formula, space group, case, theory, theoretical minimum vertical band gap [eV], experimental value
cubic perovskite CsCdF3, Pm-3m, +3.6% shear strain between [001] and [110], GW (G0W0 from PBE), 6.945, -
BaMg2P2, P-3m1, +2.25% (0001) biaxial strain, GW (G0W0 from PBEsol), 2.588, -
Al3P2As, P3m1, -, PBE0@PBE, 3.238, -
tungsten disulfide (WS2), -, "2D sheet, under an in-plane biaxial strain of +3%", HSE06@PBE, 1.924, -
zinc-blende aluminum nitride, -, -, HSE06+D3(BJ), 5.495, "AlN (F-43m): smallest direct gap = 5.93 eV (film, spectroscopic ellipsometry)"
AlB2N3, Cm, 12 GPa, GW (G0W0 from PBE), 4.731, -
ordered W0.75Mo0.25Se2, Pmm2, +1.5% (010) biaxial strain, GFN1-xTB (tight binding), 1.416, -
SrPbTi2O6, Fm-3m, -, r2SCAN+rVV10, 2.353, -
CuAlCl2Br2, Cm, uniaxially strained by +2% along [010], PBE+D3(BJ), 1.536, "unstrained CuAlCl2Br2 (alloy, P-42c): optical gap = 4.39 eV (diffuse reflectance onset)"
HfSn3S8, P2/m, "(001) biaxial strain, ε∥ = +1%, ε⊥ = 0", HSE06@PBE, 1.513, -
Pb2ZnI6, P3m1, -, HSE06@PBE, 2.453, -
MgZn2Se3, Imm2, uniaxially strained by +3% along [001], RPBE, 1.524, -
cinnabar mercury telluride, -, -, hybrid DFT (HSE06), 1.211, "HgTe (zincblende, F-43m): band gap = 0.0 eV (298 K, zero-gap, direct)"
WMoO4, Cm, at 4.5 GPa, GW (G0W0 from PBE), 2.085, -
ordered Al0.25Ga0.75P, P-43m, -1.2% (001) biaxial strain, DFT (r2SCAN), 1.880, -
Cs3AgO, P63/mmc, -1% (10-10) biaxial strain, DFT (PBEsol), 1.477, -